crystal, symmetry, system, measured, theory, remark, result
PdCN2, P63/mmc, -, -, HSE06, "doubtful: a missing or small moment may come from starting with too little spin, or none", calculated band gap Eg 0.00 eV
RuCo2Ni, Cm, -, -, PET-OMat-S (machine-learned potential), -, lowest q = 0 optical phonon frequency ν_opt (minus sign if imaginary) 125.2 cm^-1
Fe3Pd4, R3, -, -, MACE-MPA-0 (machine-learned potential), -, lowest q = 0 optical phonon frequency ν_opt (minus sign if imaginary) 98.08 cm^-1
Co, Im-3m, -, -, EAM (force field), -, energy per atom referenced to the Pm-3n structure -100.2 meV atom⁻¹
CsSrBi, P4/nmm, at 3 GPa, -, mBJ, -, mh* (harmonic average over directions) 0.890 mₑ; 50th-percentile optical transition energy 3.953 eV
CdSbO2F, P21/m, -, -, vdW-DF2, -, volume 17.4 Å³/atom
SrCu2PbSb2, P-3m1, -, -, MS-PBEl, -, E_form -0.32 eV per atom
WMo3S6Se2, Imm2, at 0.5 GPa, -, r2SCAN+D3(BJ), -, volume 18.4 Å³/atom
Ag8CuSn3, P3m1, -, -, M06-SX, -, calculated band gap Eg 0.00 eV
V2FeC2, Cmc21, -, -, r2SCAN, -, net magnetic moment μ 0.43 Bohr magnetons per atom
CoAgAl2, Fm-3m, at 10 GPa, -, LDA, -, calculated band gap Eg 0.00 eV
NaMg5, P6/mmm, -, -, vdW-DF3-opt2, -, E_form 0.10 eV per atom
Zn4Be3Se3Te4, R3m, -, -, r2SCAN, -, crystal density 5.227 g/cc; mean nearest-neighbor separation 2.409 Å; length of lattice vector a 4.053 Å; c-axis lattice parameter 69.40 Å; average nearest-neighbor distance at the 4-coordinate Be site 2.431 Å
Ba2ScBiSn2O9, Cmmm, on the lattice of Ba2ScBiPb2O9, -, HSE06, -, calculated band gap Eg 3.05 eV
Rb2LiRhF6, Fm-3m, -, -, HSE06, -, E_form -2.59 eV per atom
Cd4ZnSeTe4, I-4m2, -, -, AM05, -, E_form -0.32 eV per atom
β-silver gallium oxide, -, +1% biaxial strain in the (100) plane, "AgGaO2 (Pna21): a = 5.562, b = 7.147, c = 5.469 Å (293 K, diffraction, on the paper's own axes)", r2SCAN, -, length of lattice vector a 5.435 Å; b 7.248 Å; c-axis lattice parameter 5.582 Å; crystal density 6.331 g/cc; mean nearest-neighbor separation 1.969 Å; shortest Ga–neighbor distance in the first coordination shell 1.847 Å
InAlPAs, P3m1, -, -, r2SCAN, -, calculated smallest valence-to-conduction band gap at the same k-point 1.336 eV
Nb4Ge4BiSb3, I4mm, -, -, PET-OMat-S (machine-learned potential), -, volume 19.8 Å³/atom
HgCdSeTe, P3m1, +1.2% uniaxial strain along [1-100], -, PET-MAD-S 1.6 (machine-learned potential), -, volume 32.5 Å³/atom
TiV2Ga3, Cmmm, -, -, HSE06, -, incompressibility 150 GPa
Co2B3, P63/mmc, -, -, LDA, -, electronic DOS in a window of about ±0.2 eV centered on the Fermi energy 0.465 states/eV per atom
Zn2Sn2As3P, C2, -, -, r2SCAN, -, electron band mass 0.04 mₑ
bismuth iridate pyrochlore, -, -, -, PBEsol, -, E_form -1.09 eV per atom
Mg4ZnS5, R-3m, -, -, PBEsol, -, polycrystalline transverse sound velocity 4.056 km s⁻¹; Debye temperature from elastic wave velocities 520.3 K
InZrN2, P4/mmm, -, -, WC, -, calculated band gap Eg 0.00 eV
Ag8Pd, P-3m1, -, -, HSE06, doubtful: it includes the strain energy of another functional's geometry, E_form -0.03 eV per atom
FeNi6, R-3m, -, -, EAM (force field), -, arithmetic mean of the Voigt and Reuss shear moduli 75.51 GPa; VRH Young's modulus 197.1 GPa; elastic stiffness c11 303.7 GPa; elastic stiffness c12 116.2 GPa; elastic stiffness c13 87.75 GPa; elastic stiffness c33 327.4 GPa
NbCo3Si4, R3, -, -, r2SCAN, -, E_form -0.24 eV per atom
K3Mg2F7, I4/mmm, -3% biaxial strain in the (001) plane, -, PBEsol, -, volume 13.3 Å³/atom
Nb2Ru, I4/mmm, -, -, SCAN+rVV10, -, electronic DOS in a window of about ±0.2 eV centered on the Fermi energy 0.818 states/eV per atom; average Fermi velocity 4.254 10⁵ m/s
TlHgNO3Cl2, P63/mmc, -, -, optB88-vdW, -, electron band mass 1.16 mₑ